Simulation summary

- AgCuCr2O4 in C2/m, +4.5% shear strain between [100] and [010]: DFT-PBEsol highest spin moment of any atom 2.362 μ_B, strain energy 1.791 meV per atom
- MnCo4O5 in P3m1: DFT (r2SCAN) highest spin moment of any atom 4.410 μ_B
- corundum vanadium(III) oxide in R-3c: DFT-PBE highest spin moment of any atom 0.823 μ_B [experimental value: ordered moment = 1.2 μB (for V)]
- Ni2SiO4 in Fd-3m, spins ferromagnetic: rSCAN highest spin moment of any atom 1.657 μ_B [experimental value: Ni2SiO4 (Pnma): ordered moment = 2.03 μB (for Ni, 2 K, neutron powder diffraction)]
- FeCoF4 in Cmmm: vdW-DF-C09 highest spin moment of any atom 3.732 μ_B
- Ag2NiInF7 in Imma: DFT (r2SCAN) highest spin moment of any atom 1.760 μ_B
- EuPdRuAs2 in P4/nmm: DFT-PBE highest spin moment of any atom 6.490 μ_B
- beta-manganese dioxide, (001)-plane biaxial strain: -1.2%: hybrid DFT (HSE06) (remark: doubtful: differences from other cells or methods may come from unequal k-meshes, smearings or other settings) highest spin moment of any atom 2.503 μ_B [experimental value: unstrained MnO2 (P42/mnm): ordered moment = 2.34 μB (for Mn)]
- NaMnAs in P4/nmm, +1.2% biaxial strain in the (110) plane: TASK highest spin moment of any atom 4.032 μ_B [experimental value: unstrained NaMnAs (tetragonal Cu2Sb-type, P4/nmm): ordered moment = 4 μB (powder, for Mn, neutron diffraction)]
- Ba2OsGaO6 in Fm-3m: DFT (r2SCAN) (remark: not the ground state) highest spin moment of any atom 1.355 μ_B
- SrCoC2O6 in C2/m: PBE+U highest spin moment of any atom 2.750 μ_B
- double perovskite Ba2NiMoO6 in Fm-3m: revTPSS highest spin moment of any atom 1.604 μ_B [experimental value: ordered moment = 2.04 μB (for Ni, neutron powder diffraction)]